First-principles data

tetragonal K2NiFeO4 in I-4 | r²SCAN | theoretical band gap: 0.99 eV
ThVO4F in Pnma | r²SCAN | net magnetization: 0.00 μB per atom
rhombohedral nickel ferrite (NiFe2O4) in R3m | r²SCAN | formation energy: -1.50 eV atom⁻¹ [experiment: NiFe2O4 (cubic, Fd-3m): formation enthalpy -1077 kJ/mol]
Cs2VP2 in Ibam | r²SCAN | cell volume per atom: 34.0 A^3/atom
spinel cadmium ferrite | HSE06 | band gap narrowing due to parallel spin alignment (HSE06): 0.85 eV | Eg (HSE06, FM): 2.54 eV
monoclinic Be2MoI2Cl5 in Pc | r²SCAN+U | density ρ: 2.98 g cm⁻³ | E_compound − E_competing phases: 36 meV atom⁻¹
L10 NiCu in P4/mmm | r²SCAN | incompressibility: 194 GPa
orthorhombic IrO(OH) in Pmn21 | r²SCAN | density ρ: 11.09 g cm⁻³ | E_compound − E_competing phases: 112 meV atom⁻¹
CaMg2Sb2 in P-3m1 | r²SCANh | theoretical direct band gap: 2.44 eV | theoretical band gap with SOC: 1.42 eV | density ρ: 3.89 g cm⁻³ | E_compound − E_competing phases: -99 meV atom⁻¹ [experiment: density 3.95 g/cm³ (Al2CaSi2 type, direct density measurement)]
trigonal GeAs4Te4 in P-3m1 | r²SCAN+rVV10 | cell volume per atom: 25.7 A^3/atom
tetragonal Y2NiO4 in I4/mmm | r²SCAN | formation energy: -2.90 eV atom⁻¹
tetragonal Nd2LuO4I in P4/mmm | GGA-PBE (remark: 4f moments left out) | net magnetization: 0.00 μB per atom
monoclinic YCCl in C2/m | r²SCAN+rVV10 | density ρ: 3.84 g cm⁻³ | E_compound − E_competing phases: 16 meV atom⁻¹
rhombohedral potassium dichloroargentate (KAgCl2) in R-3m | r²SCAN+rVV10 | net magnetization: 0.00 μB per atom
hexagonal LaIrIn in P-62m | GGA-PBE | rigidity modulus: 30.3 GPa | E: 82 GPa
orthorhombic NaSrAuGe in Ama2 | GGA-PBE | net magnetization: 0.00 μB per atom
hexagonal La5Bi3 in P63/mcm | GGA-PBE | cell volume per atom: 34.6 A^3/atom
tetragonal CsMoF4 in P4/mmm | r²SCAN linear response | magnon bandwidth from linear-response theory: 64 meV | Weiss constant θ from linear-response Jij: -344 K | magnon velocity vm calculated by the linear-response method: 28.3 km s⁻¹
tetragonal Ca2Sb in I4/mmm | r²SCAN+rVV10 | incompressibility: 39 GPa
hexagonal strontium metaniobate (SrNb2O6) in P63/mcm | r²SCAN | high-frequency dielectric constant ε∞ (r2SCAN): 4.10
monoclinic LaLu2Pt2 in P21/m | GGA-PBEsol | net magnetization: 0.00 μB per atom
Cd2B2O5 in Pc | r²SCAN | cell volume per atom: 11.3 A^3/atom [experiment: Cd2B2O5 (P1): volume 11.68 Å³/atom (diffraction)]
tetragonal Pa2GeAs2 in P4/nmm | r²SCAN | density ρ: 9.97 g cm⁻³ | E_compound − E_competing phases: 33 meV atom⁻¹ | cohesive energy: 5.44 eV atom⁻¹ | DOS(EF): 0.75 per eV per atom
hexagonal Ca3NbBi5 in P63/mcm | r²SCAN | cell volume per atom: 28.8 A^3/atom